Computed values

When SrBaTi₂O₆ (P4/mmm) (under biaxial strain of +1% in the (001) plane) is calculated with r²SCAN+D3(BJ), the calculated band gap is 2.18 eV. Measurements on Ba0.5Sr0.5TiO3 (alloy, Pm-3m) find an optical gap of 3.05 eV (film, spin-coated at 5500 rpm on Si, annealed at 850 C, Tauc plot from reflectance).

We ran PBE0@PBE on a sheet of SnI2 (on the lattice of GeI2) and found that its calculated band gap is 3.63 eV.

We ran GGA-PBE on NaNbS₂ (P6₃/mmc) (under biaxial strain of -1.2% in the (101̄0) plane) and found that its calculated band gap is 0.63 eV.

When magnetite (Fe3O4) (Fd-3m) is calculated with RPBE, the calculated band gap is 0.00 eV.

We ran HSE06+D3(BJ) on HgZn₃Se₂Te₂ (P3m1) (under biaxial strain of -3% in the (0001) plane) and found that its calculated band gap is 0.21 eV.

We ran HSE on a two-dimensional crystal of WMo₃O₁₂ and found that its calculated band gap is 1.17 eV.

When PdPtGeSi (Pm) is calculated with BLYP, the calculated band gap is 0.00 eV.

When phenacite-type germanium nitride (starting from the P63 structure) is calculated with HSE06@PBE, the calculated band gap is 3.63 eV.

We ran PBE+D3(BJ) on VPBr (P6̄m2) and found that its calculated band gap is 0.00 eV.

We ran GW (G0W0 from PBEsol) on In₃AlN₄ (Pm) and found that its calculated band gap is 0.94 eV.

When cubic perovskite potassium nickel trifluoride (Pm3̄m) is calculated with PBEsol+U, the calculated band gap is 4.83 eV. In the lab, it shows a band gap of 6.2 eV (cubic perovskite, approximate value).

We ran GGA-PBE on ZrTiO4 (Pmn21) (+2.25% shear strain between [100] and [010]) and found that its calculated band gap is 3.38 eV. Experimentally, unstrained ZrTiO4 (alloy, Pbcn) has a band gap of 3.65 eV (diffuse reflectance at room temperature).

When CuAl2O2S2 (Imma) (+1.5% uniaxial strain along [010], other dimensions held) is calculated with GGA-PBE, the calculated band gap is 0.00 eV.

We ran GGA-PBE on SnHf₃O₈ (P3m1) and found that its calculated band gap is 4.03 eV.

We ran HSE06@PBE on β-SnS (Cmcm) and found that its calculated band gap is 0.66 eV. Experimentally, SnS (orthorhombic, Pnma) has a band gap of 1.09 eV (300 K, direct).

When Ge₅Si₉ (R3m) ([0001] axis strained uniaxially by +0.75%) is calculated with revTPSS, the calculated band gap is 0.40 eV.

We ran WC on KCdSb (P4/nmm) ([110] axis strained uniaxially by +0.75%) and found that its calculated band gap is 0.00 eV.

We ran GGA-PBEsol on YVCoCu (Amm2) and found that its calculated band gap is 0.00 eV.

When wurtzite aluminum arsenide is calculated with GGA-PBE, the calculated band gap is 1.76 eV. Experiment gives AlAs (F-43m) a band gap of 2.17 eV (298 K).

When In₂MnSnTe₄ (I4̄2m) (+1.6% biaxial (001) strain at constant perpendicular cell length) is calculated with GGA-PBEsol, the calculated band gap is 0.00 eV.

We ran GGA-PBE on Y₂GaAlN₄ (P3m1) and found that its calculated band gap is 1.17 eV.

When Ru₂GeSi (P2₁) (-3% biaxial (001) strain at constant perpendicular cell length) is calculated with GGA-PBEsol (remark: doubtful: the gap is so narrow that the bands may be crossed or inverted), the calculated band gap is 0.06 eV. Measurements on unstrained RuSi0.5Ge0.5 (alloy, P213) find a band gap of 0.2 eV (electrical transport).

When Sb₂SSeTe (R3m) (under biaxial strain of +0.75% in the (0001) plane) is calculated with GW (G0W0 from PBE), the calculated band gap is 0.57 eV.

When zirconia (ZrO₂) (Pbcn) is calculated with B3LYP, the calculated band gap is 6.19 eV. Measurements on ZrO2 (phase not stated) find a band gap of 5.8 eV (gate oxide).